Calculated properties

formula & space group & case & functional & remark & calculated band gap [eV] & lab value \\
\hline
rhombohedral Ba$_2$NCl & No. 166 & - & DD-RSH-CAM with spin-orbit coupling & - & 2.6 & - \\
orthorhombic ReMoN$_2$F$_4$ & No. 44 & - & r²SCAN+U & - & 0.9 & - \\
monoclinic ordered PdSe$_{0.5}$S$_{1.5}$ & No. 9 & - & hybrid DFT (HSE06) & - & 1.7 & - \\
tetragonal HgNa$_4$F$_4$ & No. 139 & - & r²SCAN+rVV10 & - & 0.0 & - \\
triclinic Ga$_2$BaSiS$_6$ & No. 1 & - & hybrid DFT (HSE06) & - & 3.8 & Ga2BaSiS6 (alloy, R3): band gap 3.75 eV \\
Mn2FeTaO6 & R3 & - & DFT (r2SCAN) & - & 1.0 & - \\
monoclinic V$_3$MgO$_4$ & No. 12 & - & r²SCAN+U & - & 2.2 & - \\
cubic PbSrLi$_2$ & No. 225 & - & DFT (r2SCAN) & - & 0.0 & - \\
tetragonal Ga$_2$CdSiAs$_4$ & No. 121 & - & hybrid DFT (HSE06) & - & 1.3 & - \\
hexagonal HoHSe & No. 187 & - & DFT (r2SCAN) & 4f levels left out & 2.0 & - \\
tetragonal AuLiCl$_2$ & No. 135 & - & r²SCANh & - & 3.0 & - \\
orthorhombic PdK$_2$S$_2$ & No. 71 & - & HSE06+D3 & - & 2.3 & - \\
triclinic Be$_5$K$_2$C$_3$N$_8$ & No. 1 & - & r²SCAN+rVV10 & - & 2.5 & - \\
trigonal InSrC$_6$Se$_2$ & No. 143 & - & hybrid DFT (HSE06) & - & 0.0 & - \\
rhombohedral VCrO$_3$ & No. 148 & - & DFT (r2SCAN) & - & 0.4 & - \\
monoclinic Sn$_2$Hf$_5$Te$_2$Se$_{10}$ & No. 6 & spin-unpolarized & r²SCAN+rVV10 & - & 0.7 & - \\